HSE06 predicts that AgS$_2$Y [No. 156] has a calculated smallest direct gap of 3.290 eV.
r2SCAN gives CdCs$_2$P$_2$Zn [No. 187] a formation energy of -0.45 eV/atom.
LDA gives AlFeIrTa [No. 216] a volume of 13.7 Å³/atom.
LDA predicts that Cd2Al2S2Se3 [P-3m1] has an elastic constant C33 of 53.75 GPa, an elastic constant C44 of 13.21 GPa and a Poisson's ratio (Hill average) of 0.292.
r2SCAN predicts that Ga$_2$Ru [No. 70] (under biaxial strain of +0.75% in the (001) plane) has a lattice constant a of 4.763 Å, a lattice constant b of 8.251 Å, a lattice constant c of 8.644 Å, a density of 9.406 g/cm³, a mean distance to the nearest neighbour of 2.554 Å and a shortest distance from Ga to its first shell of neighbours of 2.554 Å. Measurements on Ga2Ru (orthorhombic TiSi2 type, Fddd) find a = 8.19, c = 8.712 Å (ceramic, powder XRD, on the paper's own axes).
HSE06 predicts that C$_3$Ge$_2$Pb$_5$ [No. 119] has a formation energy of 1.15 eV/atom.
PBEsol gives La$_2$O$_6$SnSr [No. 146] an elastic constant C33 of 103.8 GPa, an elastic constant C44 of 46.58 GPa, a Poisson's ratio (Hill average) of 0.315, a longitudinal speed of sound in a polycrystal of 5.135 km/s, a transverse speed of sound in a polycrystal of 2.668 km/s and an elastic Debye temperature of 356.3 K.
SOGGA predicts that BaCu$_3$O$_5$Sr [No. 38] has a volume of 13.7 Å³/atom.